{"compound": "orthorhombic CrSr3O5", "space_group": "Pmmm", "method": "r2SCAN+U", "remark": "the magnetic order is undecided", "highest magnetic moment on any atom [Bohr magnetons]": 1.66, "Js [T]": 0.00, "magnitude of the spin polarization at the Fermi level [%]": 0.0, "ferromagnetic stabilization energy relative to the lowest competing magnetic order [meV per magnetic atom]": -2}
{"compound": "monoclinic Ti2NaCl6", "space_group": "C2/m", "method": "r2SCAN+U+rVV10", "remark": "the magnetic order is undecided", "highest magnetic moment on any atom [Bohr magnetons]": 1.19, "Js [T]": 0.17, "ferromagnetic stabilization energy relative to the lowest competing magnetic order [meV per magnetic atom]": 0.1}
{"compound": "MnVO4", "space_group": "P-1", "method": "r2SCAN+U", "highest magnetic moment on any atom [Bohr magnetons]": 3.28, "Js [T]": 0.00, "ferromagnetic stabilization energy relative to the lowest competing magnetic order [meV per magnetic atom]": -26}
{"compound": "Cs2MnFeCl6", "space_group": "P-3m1", "method": "r2SCAN+rVV10", "highest magnetic moment on any atom [Bohr magnetons]": 4.39, "Js [T]": 0.00, "ferromagnetic stabilization energy relative to the lowest competing magnetic order [meV per magnetic atom]": -1}
{"compound": "Ba6Cr5SiO16", "space_group": "R3", "method": "HSE", "highest magnetic moment on any atom [Bohr magnetons]": 2.43, "Js [T]": 0.00}
{"compound": "hexagonal Fe3Ta3BP2", "space_group": "P-62m", "method": "r²SCAN", "highest magnetic moment on any atom [Bohr magnetons]": 2.04, "Js [T]": 0.00, "magnitude of the spin polarization at the Fermi level [%]": 0.0, "ferromagnetic stabilization energy relative to the lowest competing magnetic order [meV per magnetic atom]": -69}
{"compound": "trigonal V3Ra2K2F12", "space_group": "P3m1", "method": "r2SCAN+rVV10", "remark": "the magnetic order is undecided", "highest magnetic moment on any atom [Bohr magnetons]": 2.20, "Js [T]": 0.12, "ferromagnetic stabilization energy relative to the lowest competing magnetic order [meV per magnetic atom]": -124}
{"compound": "ScHfCuZn", "space_group": "P4/nmm", "method": "r²SCAN", "highest magnetic moment on any atom [Bohr magnetons]": 0.30, "Js [T]": 0.15, "magnitude of the spin polarization at the Fermi level [%]": 20, "ferromagnetic stabilization energy relative to the lowest competing magnetic order [meV per magnetic atom]": 16.5}
{"compound": "Cu2SiO4", "space_group": "I41/a", "method": "BEEF-vdW", "highest magnetic moment on any atom [Bohr magnetons]": 0.53, "Js [T]": 0.00, "ferromagnetic stabilization energy relative to the lowest competing magnetic order [meV per magnetic atom]": -46}
{"compound": "hexagonal Bi2AuTm3Pr3", "space_group": "P-62m", "method": "r²SCAN", "remark": "4f moments left out", "highest magnetic moment on any atom [Bohr magnetons]": 0.39, "Js [T]": 0.21, "magnitude of the spin polarization at the Fermi level [%]": 42, "ferromagnetic stabilization energy relative to the lowest competing magnetic order [meV per magnetic atom]": 25.3}
{"compound": "monoclinic RuScSr2O6", "space_group": "P2_1/c", "method": "GGA-PBE", "highest magnetic moment on any atom [Bohr magnetons]": 1.41, "Js [T]": 0.00, "ferromagnetic stabilization energy relative to the lowest competing magnetic order [meV per magnetic atom]": -93, "experiment": "ordered moment = 1.97 μB (for Ru, 3 K, neutron powder diffraction)"}
{"compound": "triclinic FeAgF5", "space_group": "P-1", "method": "r²SCAN", "highest magnetic moment on any atom [Bohr magnetons]": 3.79, "Js [T]": 0.00, "ferromagnetic stabilization energy relative to the lowest competing magnetic order [meV per magnetic atom]": -3}
{"compound": "tetragonal Mn2LiBO4", "space_group": "I-42m", "method": "r²SCAN", "highest magnetic moment on any atom [Bohr magnetons]": 3.82, "Js [T]": 0.00, "ferromagnetic stabilization energy relative to the lowest competing magnetic order [meV per magnetic atom]": -237}
{"compound": "alpha-VO(SO4)", "space_group": "P4/n", "method": "r2SCAN+U+rVV10", "remark": "the magnetic order is undecided", "highest magnetic moment on any atom [Bohr magnetons]": 0.73, "Js [T]": 0.15, "ferromagnetic stabilization energy relative to the lowest competing magnetic order [meV per magnetic atom]": 0.0}
{"compound": "tetragonal Al8Mn4Sc", "space_group": "I4/mmm", "method": "r²SCAN", "highest magnetic moment on any atom [Bohr magnetons]": 3.21, "Js [T]": 0.69, "magnitude of the spin polarization at the Fermi level [%]": 47, "ferromagnetic stabilization energy relative to the lowest competing magnetic order [meV per magnetic atom]": 17.1}
{"compound": "orthorhombic Hf2MnSrO6", "space_group": "Pmc2_1", "method": "r²SCAN", "highest magnetic moment on any atom [Bohr magnetons]": 4.05, "Js [T]": 0.00, "ferromagnetic stabilization energy relative to the lowest competing magnetic order [meV per magnetic atom]": -14}